r2SCAN run on MgScCu2 intermetallic, (10-10) surface slab, thickness: approx. 11 Å, indexing: ordered cell finished: calculated band gap = 0.00 eV
sX-LDA run on ordered Hf0.5Zr0.5SSe (space group Cm), 2D sheet, 2L (remark: doubtful) finished: conduction band minimum below the vacuum level = 5.34 eV
HSE03 run on indium aluminum telluride InAlTe3 (space group P2_1/c), (010) surface plane, 12.2 Å thick layer finished: E_vac − E_VBM = 5.93 eV
PBEsol+DMFT run on Na3Mn2SbO6 (space group C2/m), neutral vacant antimony site (Va_Sb), calculated in a cell of 48 atoms finished: largest lasting magnetic moment of any d shell in the paramagnetic regime = 4.848 μB, largest instantaneous d-shell magnetic moment = 4.863 μB
vdW-DF-cx run on SrMg6Ga2 (space group P4/mmm), Cd substituting for Mg (site 1 of 3), 1 in 24 finished: density of states within about 0.4 eV of the Fermi energy = 0.391 states/eV per atom
PBEsol run on RhNi3 intermetallic (space group P6_3/mmc), (0001) surface plane, 8.2 Å thick layer finished: net spin moment = 0.79 μB/atom
r2SCAN run on yttrium cobalt silicide YCo2Si2 (space group I4/mmm), (100) surface plane, 3.8 Å thick layer finished: nearest-neighbor distance averaged over all atoms = 2.338 Å, vertical distance between the film's topmost and bottommost nuclei = 2.420 Å, minimum atomic pair distance r_min = 2.253 Å
revPBE0 run on ordered Cd0.2Zn0.8S0.4Te0.6 (space group Cm), neutral vacant sulfur site (Va_S) (next to 4 Zn), calculated in a cell of 30 atoms finished: calculated largest gap near EF = 2.471 eV, calculated E_LUMO − E_HOMO = 2.471 eV
r2SCAN run on Li2AuGe (space group F-43m) finished: a = 6.170 Å [observed: a = 6.17 Å (diffraction)]
r2SCAN+rVV10 run on AgInSn intermetallic (space group P2/m), neutral antisite indium on the tin sublattice (In_Sn), 24-atom host supercell, chemical potentials taken from the elemental phases finished: E_f = -0.23 eV
GAM run on MgZnSn (space group Cmc21), Ga substituting for Zn, 1 in 8 finished: density of states within about 0.4 eV of the Fermi energy = 0.337 states/eV per atom
PBEsol+D3 run on CaMgSbI (space group R-3m) (remark: doubtful: it includes the strain energy of another functional's geometry) finished: formation energy = -1.25 eV per atom
PBEsol run on Pt3Sn4 (space group C2/m) finished: density of states within about 0.2 eV of the Fermi energy = 0.322 states/eV per atom, polycrystalline shear modulus in the Voigt-Reuss-Hill approximation = 38.49 GPa, VRH Young's modulus = 104.2 GPa, Poisson's ratio (Hill) = 0.354, longitudinal sound speed in the polycrystalline material = 3.728 km s⁻¹, shear sound speed (polycrystalline) = 1.772 km s⁻¹
LDA run on Ga7P4As3 (space group Cm), neutral antisite arsenic on the gallium sublattice (As_Ga) (site 7 of 7), 42-atom host supercell, chemical potentials taken from the elemental phases (remark: doubtful: it includes the strain energy of another functional's geometry) finished: E_f = 2.26 eV
LDA run on Ir6NiGa5 intermetallic, (001) surface slab, approx. thickness: 13 Å, orientation: {110} (parent cubic basis), substitution: Cd for outermost Ga (remark: doubtful) finished: work function φ = 5.04 eV
MACE-MPA-0+D3(BJ) (machine-learned potential) run on ThOHCl (space group R-3m) (remark: without LO-TO splitting) finished: top zone-centre optical mode = 1226 cm⁻¹
HISS run on Y4Ag3Zn intermetallic (space group P4/mmm), (110) surface plane, 10.1 Å thick layer finished: calculated band gap = 0.00 eV
HSE06 run on K2CdGeSe4 (space group I-4), (100) surface, 11.3 Å film finished: conduction band minimum below the vacuum level = 3.43 eV
MS0 run on BiSb3S3Te3, 2D sheet finished: E_vac − E_VBM = 5.18 eV
PBEsol run on calcium tin telluride Ca2SnTe3 (space group P-3m1) finished: C13 = 31.73 GPa, C33 = 66.19 GPa, C44 = 36.43 GPa, Poisson's ratio (Hill) = 0.254, longitudinal sound speed in the polycrystalline material = 3.832 km s⁻¹, shear sound speed (polycrystalline) = 2.202 km s⁻¹
HISS run on La2PtPd intermetallic (space group R-3m), (11-20) surface plane, 6.3 Å thick layer finished: density of states within about 0.2 eV of the Fermi energy = 0.499 states/eV per atom
r2SCAN+SOC run on Zr6IrTe2 (space group P31m), Ti substituting for Zr (14-fold site), 1 in 18 finished: density of states within about 0.4 eV of the Fermi energy = 0.645 states/eV per atom
PBEsol run on CsGaO2 (space group C2/m) finished: K0 = 110 GPa
PBEsol run on Mg2RhAl3 intermetallic (space group P6_3/mmc), neutral antisite aluminum on the rhodium sublattice (Al_Rh), calculated in a cell of 36 atoms finished: density of states within about 0.4 eV of the Fermi energy = 0.342 states/eV per atom
HSE06 run on Cd2HgSSe2 (space group I-4m2) finished: atomic volume = 28.0 Å³/atom
PBEsol run on Y5Ag intermetallic (space group P4/mmm), scandium dopant on an yttrium site (Sc_Y) (site 1 of 3), 1/20 substitution finished: density of states within about 0.4 eV of the Fermi energy = 1.432 states/eV per atom
LDA run on Co2Si-type Pd2Sn finished: density of states within about 0.4 eV of the Fermi energy = 0.355 states/eV per atom
MS-B86bl run on titanium hafnium tantalum selenide TiHf2TaSe8 (space group C2/m) (remark: doubtful: it includes the strain energy of another functional's geometry) finished: formation energy = -1.08 eV per atom
r2SCAN run on ordered K1.5Na0.5PO3F (space group P-3m1), neutral fluorine interstitial (F_i), calculated in a cell of 42 atoms finished: displacement d_max of the most displaced host atom = 1.967 Å
HSE06 run on ordered RbMg0.5Cd0.5F3 (space group Fm-3m), (110) surface plane, 11.9 Å thick layer finished: calculated minimum vertical band gap = 5.008 eV
PBEsol run on Gd2BiO2 (space group I4/mmm), Ta substituting for Gd, 10% Ta finished: a = 3.860 Å, c-axis length = 12.99 Å, mean dopant–neighbour distance over the 4 closest atoms = 1.984 Å, change in cell volume per atom = -4.295 %
optPBE-vdW run on indium gallium aluminum arsenide InGaAlAs3 (space group P3m1), neutral vacant arsenic site (Va_As) (next to 3 Al and 1 In), calculated in a cell of 24 atoms (remark: doubtful: the moment doesn't fit the electron count, so bands are partly filled on this k-mesh) finished: net spin magnetisation per cell = 0.888 μB, largest local magnetic moment (spin contribution) = 0.043 μB